First-principles data

HfNb2Mo3N6 [P-6m2], P-6m2-ordered, unlike-pair fraction 0% / DFT (PBE) / DOS within ~0.4 eV of EF: 0.487 states/eV per atom
Fe3C2 [I4/mmm] / DFT (PBE) / DOS within ~0.2 eV of EF: 0.969 states/eV per atom / spin polarization near EF: -43.46 % / highest spin moment of any atom: 2.122 Bohr magnetons
MnRhHg2 [Fm-3m], pressure: 3 GPa / DFT (PBE) / magnetization M: 0.93 μB/atom
LuIn3 [Pm-3m], -1.2% biaxial strain in the (001) plane / DFT (PBEsol) / average volume per atom: 22.6 A^3/atom; vs lab value: unstrained LuIn3 (Pm-3m): volume 23.59 Å³/atom (diffraction)
Mn2SeO6 [P42/mnm] / PBE+U / magnetization M: 0.89 μB/atom
delta-NbN / TPSS / DOS within ~0.2 eV of EF: 0.476 states/eV per atom / Fermi velocity averaged over the Fermi surface: 8.116 10⁵ m/s
AsInS2Te [Imm2], lattice fixed to that of SbInS2Te / optB86b-vdW / computed Eg (direct): 0.349 eV
MgFeCr4O8 [Imm2], -0.75% axial strain in the [100] direction / DFT (PBE) / longest center-to-vertex distance in the Fe coordination polyhedron: 1.982 angstrom / average lateral strain: 0.253 %